DFT results

With SevenNet-0 (machine-learned potential), we obtain for AuCuSn2 (P-3m1, no. 164) an elastic constant C44 of 19.21 GPa. In experiments on ZnSiAs2 (I-42d), the Debye temperature is 347 K (calorimetric, specific heat). With PET-OMAD-S+D3(BJ) (machine-learned potential), we obtain for chalcopyrite zinc silicon arsenide an elastic constant C44 of 58.81 GPa, a Poisson's ratio (Hill average) of 0.264, a longitudinal speed of sound in a polycrystal of 5.307 km/s, a transverse speed of sound in a polycrystal of 3.006 km/s and an elastic Debye temperature of 362.3 K. With DFT-PBE, we obtain for Rb2FCl (P4/mbm, no. 127) an elastic constant C44 of 3.25 GPa and a highest zone-centre vibration of the computed cell of 219.6 cm⁻¹. Calculations on In2GaAlSb4 (P-4m2, no. 115) with PET-OMat-S (machine-learned potential) yield an elastic constant C44 of 29.06 GPa, a Poisson's ratio (Hill average) of 0.275 and a Vickers hardness (empirical estimate) of 3.281 GPa. With SevenNet-l3i5+D3(BJ) (machine-learned potential), we obtain for GdY2N3 (P-3m1, no. 164) an elastic constant C44 of 104.4 GPa. Calculations on wurtzite SiGe with GFN1-xTB (tight binding) yield an elastic constant C44 of 29.89 GPa, a Poisson's ratio (Hill average) of 0.286, a longitudinal speed of sound in a polycrystal of 5.909 km/s, a transverse speed of sound in a polycrystal of 3.236 km/s and an elastic Debye temperature of 376.9 K. With MACE-MPA-0+D3(BJ) (machine-learned potential), we obtain for rubidium nickel chloride (P63/mmc, no. 194) (remark: not the ground state) an elastic constant C44 of 5.45 GPa and a Poisson's ratio (Hill average) of 0.301. With SevenNet-l3i5 (machine-learned potential), we obtain for HfZrTiGeO8 (I-4, no. 82) an elastic constant C44 of 36.84 GPa, a highest zone-centre vibration of the computed cell of 745.1 cm⁻¹, a Poisson's ratio (Hill average) of 0.407, a longitudinal speed of sound in a polycrystal of 6.256 km/s, a transverse speed of sound in a polycrystal of 2.483 km/s and an elastic Debye temperature of 378.5 K. Calculations on YZrCo6B4 (P6/mmm, no. 191) with MACE-MPA-0 (machine-learned potential) yield an elastic constant C44 of 144.5 GPa, a highest zone-centre vibration of the computed cell of 707.8 cm⁻¹, an energy of mixing from YCo3B2 and ZrCo3B2 in the P6/mmm structure of 18.27 meV/atom, a Poisson's ratio (Hill average) of 0.275, a longitudinal speed of sound in a polycrystal of 7.081 km/s and a transverse speed of sound in a polycrystal of 3.945 km/s. Calculations on GaAlO3 (R32, no. 155) with SevenNet-l3i5+D3(BJ) (machine-learned potential) yield an elastic constant C44 of 99.04 GPa, a Poisson's ratio (Hill average) of 0.282, a longitudinal speed of sound in a polycrystal of 8.432 km/s, a transverse speed of sound in a polycrystal of 4.647 km/s and an elastic Debye temperature of 735.3 K. Calculations on AuAg6 (R-3) with EAM (force field) yield an elastic constant C44 of 27.49 GPa. Calculations on Mg3CdZn4O8 (P3m1) with MACE-MPA-0 (machine-learned potential) yield an elastic constant C44 of 33.11 GPa, a highest zone-centre vibration of the computed cell of 536.3 cm⁻¹, an energy of mixing from CdZnO2 and MgZnO2 in the P3m1 structure of 1.481 meV/atom, a Poisson's ratio (Hill average) of 0.356, a longitudinal speed of sound in a polycrystal of 5.894 km/s and a transverse speed of sound in a polycrystal of 2.783 km/s. Calculations on Ca3Ag3AsP2 (P-62m, no. 189) with AM05 yield an elastic constant C44 of 50.31 GPa, a highest zone-centre vibration of the computed cell of 268.6 cm⁻¹, an energy of mixing from CaAgP and CaAgAs in the P-62m structure of -0.643 meV/atom, a Poisson's ratio (Hill average) of 0.242, a longitudinal speed of sound in a polycrystal of 4.981 km/s and a transverse speed of sound in a polycrystal of 2.905 km/s. Calculations on HgCdTe2 (P-4m2) with Stillinger-Weber (force field) yield an elastic constant C44 of 20.36 GPa, a Poisson's ratio (Hill average) of 0.323, a longitudinal speed of sound in a polycrystal of 3.059 km/s, a transverse speed of sound in a polycrystal of 1.565 km/s and an elastic Debye temperature of 161.3 K. With MACE-MPA-0 (machine-learned potential), we obtain for CoPt3Cu2 (P3m1) an elastic constant C44 of 56.97 GPa and a Poisson's ratio (Hill average) of 0.338. Calculations on Sc2AlN3 (I4/mmm, no. 139) with DFT-r2SCAN yield an elastic constant C44 of 195.8 GPa. With MEAM (force field), we obtain for CoCu (P-6m2, no. 187) an elastic constant C44 of 52.07 GPa. With PET-OMAD-S (machine-learned potential), we obtain for LiCuCl2 (P3m1, no. 156) an elastic constant C44 of 5.72 GPa. Calculations on Mg2Zn3O5 (R3m, no. 160) with MACE-MPA-0 (machine-learned potential) yield an elastic constant C44 of 38.01 GPa. With DFT (LDA), we obtain for Sb2Ge2Se5 (P-3m1, no. 164) (remark: doubtful) an elastic constant C44 of 42.10 GPa and a Poisson's ratio (Hill average) of 0.220. In experiments on LaAlO3 (R-3c), the C44 is 121 GPa (Brillouin scattering and ultrasound). Calculations on rhombohedral lanthanum aluminate with DFT-PBEsol yield an elastic constant C44 of 100.8 GPa, a Poisson's ratio (Hill average) of 0.350, a longitudinal speed of sound in a polycrystal of 6.560 km/s, a transverse speed of sound in a polycrystal of 3.151 km/s and an elastic Debye temperature of 477.3 K. Calculations on Sn3Si2Ge5 (R3m, no. 160) with PET-MAD-S 1.6 (machine-learned potential) yield an elastic constant C44 of 28.02 GPa, a Poisson's ratio (Hill average) of 0.269 and a Vickers hardness (empirical estimate) of 4.687 GPa. Calculations on SnSi4C5 (R3m, no. 160) with PET-OMat-S (machine-learned potential) yield an elastic constant C44 of 130.8 GPa. Calculations on TiW4 (R-3m, no. 166) with PET-OMat-S (machine-learned potential) yield an elastic constant C44 of 92.81 GPa.